DFT results

Zn4ScAlO7 (zinc scandium aluminum oxide) (space group P6_3/mmc, No. 194)
functional: SevenNet-0 (machine-learned potential)
mean atomic volume: 11.8 A^3/atom

BF15O3Te3 (space group P6_3/m, No. 176), +1.5% biaxial strain parallel to (0001)
functional: HSE06+D3
mean atomic volume: 15.4 A^3/atom
experimental value: unstrained BF15O3Te3 (P63/m): volume 15.40 Å³/atom (diffraction)

InB3P3As (space group Cm), +0.5% biaxial strain in the (001) plane
functional: PET-OMat-S (machine-learned potential)
mean atomic volume: 15.6 A^3/atom

Nb2VW3 (space group P4/mmm)
functional: GGA-PBEsol
mean atomic volume: 15.7 A^3/atom

MnPt4Co5 intermetallic (space group P4/m, No. 83)
functional: GGA-PBEsol
mean atomic volume: 12.6 A^3/atom

IrPd2 (space group I4/mmm), at 12 GPa
functional: r²SCAN
mean atomic volume: 14.1 A^3/atom

BeCu2S4Si (space group Ama2, No. 40)
functional: r2SCAN+D3(BJ)
mean atomic volume: 16.4 A^3/atom

Zr3PO (space group R3), R3 order with 62% unlike pairs
functional: GGA-PBEsol
mean atomic volume: 17.0 A^3/atom